A neutral interstitial Cu atom (Cuᵢ) in K₂Te₂Zn in C2/c, No. 15 (simulation box of 30 atoms) was studied in DFT (LDA), where its calculated maximum gap around the Fermi energy equals 1.033 eV and its calculated electronic gap between occupied and empty levels equals 0.000 eV. Measurements on undoped K2Te2Zn (Ibam) find a band gap of 3.0 eV (powder, optical).
AgAuLaY₃ in I4/mmm, No. 139 was studied in DFT-HSE06, where its density of electronic states g(E) within roughly 0.4 eV on either side of the Fermi level equals 0.837 states/eV per atom.
Within DFT-r2SCAN, AgBr₃Cl₃Cs₂Cu in Fmm2, No. 42 is found to have an atomic volume of 29.8 Å3/atom.
As replacing Sn (As_Sn) in NbSnTi₂ in P4₂/mmc, No. 131 (1 of 8 replaced) was studied in DFT-HSE06, where its substitutional energy equals -1.06 eV.
A (0 0 1) slab of AuCaSr₂ in Pnma, No. 62 (10.7 Å thick film) was studied in SevenNet-0 (machine-learned potential), where its specific surface energy equals 0.29 J/m2.
CS₂SeY₄ in P2/m, No. 10 was studied in MACE-MPA-0 (machine-learned potential), where its polycrystalline shear modulus in the Voigt-Reuss-Hill approximation equals 58.80 GPa, its modulus of elasticity (Hill average) equals 144.9 GPa and its Hill-averaged Poisson ratio equals 0.232.
Within DFT-PBEsol, 2H β-CCuNS is found to have an a-axis length of 3.762 Å and a length of lattice vector c of 10.86 Å. Experiment gives it a = 3.856, c = 10.97 Å (β, 2H, single crystal, X-ray diffraction).
A (1 1 0) slab of IrMgSc₂ in P4/mmm, No. 123 (8.8 Å thick film) was studied in HSE03 (remark: doubtful: it includes the strain energy of another functional's geometry), where its specific surface energy equals 1.16 J/m2.
I replacing Se (I_Se) (site 1 of 3) in Rb₂SSb₂Se₃ in P1, No. 1 (1 of 12 replaced) was studied in PET-OMat-S (machine-learned potential), where its substitutional energy equals 0.19 eV.
Within HSE12s, a (1 1 0) slab of Pd₄Pt in I4/m, No. 87 (4.3 Å thick film) is found to have a density of electronic states g(E) within roughly 0.2 eV on either side of the Fermi level of 0.901 states/eV per atom.
A neutral interstitial B atom (Bᵢ) in Ag₇Cu₂ in C2/m, No. 12 (simulation box of 36 atoms) was studied in DFT-r2SCAN, where its maximum host-atom displacement equals 0.404 Å.
C₂OZr₄ in C2/m, No. 12 was studied in SevenNet-l3i5 (machine-learned potential) (remark: without LO-TO splitting), where its highest phonon wavenumber at q = 0 (without LO–TO splitting) equals 595 cm⁻¹.
Within WC, In replacing Hg (In_Hg) in Cu₂HgSSnTe₃ in Cm, No. 8 (1 of 4 replaced) is found to have a density of electronic states g(E) within roughly 0.4 eV on either side of the Fermi level of 0.208 states/eV per atom.
Within DFT-r2SCAN, the (101) surface of V4MoIr5 in P4/mmm (5.4 Å film) is found to have an average nearest-neighbor distance of 2.468 Å, a geometric slab thickness excluding atomic radii of 4.814 Å and a min. internuclear distance of 2.326 Å.
Within DFT-PBEsol, Ag₃Cu in P6₃/mmc, No. 194 is found to have an atomic volume of 15.4 Å3/atom.
Ge replacing As (Ge_As) in rock-salt indium(III) arsenide in Fm-3m, No. 225 (1 of 16 replaced) was studied in DFT-HSE06, where its substitutional energy equals 0.81 eV.
A (1 0 1) slab of Ge₃Hf₄Mo in I4/mcm, No. 140 (9.3 Å thick film) was studied in HSEsol, where its density of electronic states g(E) within roughly 0.2 eV on either side of the Fermi level equals 0.431 states/eV per atom.
A sheet of PbSnSe2 in R3m (1 layer) was studied in LAK (remark: doubtful), where its electron affinity equals 4.99 eV.
Mg4BC in P3m1 was studied in rev-vdW-DF2 (remark: doubtful: it includes the strain energy of another functional's geometry), where its mixing energy relative to Mg₂B and Mg₂C in the P-3m1 structure equals -156.7 meV atom⁻¹.
A (11-20) slab of Cs₂F₆Fe in P-3m1, No. 164 (12.2 Å thick film) was studied in PET-OMat-S (machine-learned potential), where its specific surface energy equals 0.23 J/m2.
Within DFT-r2SCAN, the neutral S self-interstitial (Sᵢ) in S₆SeZn₇ in Cm, No. 8 (simulation box of 28 atoms) is found to have a maximum host-atom displacement of 1.076 Å.
Hg replacing Zn (Hg_Zn) in chalcopyrite-type zinc silicon phosphide (1 of 10 replaced) was studied in PBE0, where its calculated maximum gap around the Fermi energy equals 2.668 eV and its calculated electronic gap between occupied and empty levels equals 2.668 eV. As measured, undoped ZnSiP2 (I-42d) has a band gap of 2.08 eV (300 K, pseudodirect, reflectance spectra).
A (0001) film of Sc6Sn2O (about 10 Å thick (on the ordered crystal's own axes), with Y for the outermost Sc) was studied in DFT-HSE06, where its density of electronic states g(E) within roughly 0.2 eV on either side of the Fermi level equals 0.731 states/eV per atom.
Sc replacing Zr (Sc_Zr) in Pd₉ZnZr₂ in P4/mmm, No. 123 (1 of 4 replaced) was studied in DFT-r2SCAN, where its substitutional energy equals 0.04 eV.